DFT results

baddeleyite (ZrO2), substitutional N on the O site (N_O) (4-fold site), 1 out of 16 by HSE06@PBE => calculated maximum gap around the Fermi energy 3.095 eV, calculated E_LUMO − E_HOMO 1.869 eV, cell spin magnetic moment 1 μ_B, maximum spin magnetic moment on a single atom 0.226 μ_B; vs experiment: undoped ZrO2 (P21/c): band gap 5.5 eV
wurtzite GaP, neutral P vacancy (V_P), cell size N_atoms = 36 by WC => calculated maximum gap around the Fermi energy 0.660 eV, calculated E_LUMO − E_HOMO 0.000 eV; vs experiment: GaP (wurtzite, P63mc): band gap 2.13 eV (nanostructure, 4 K)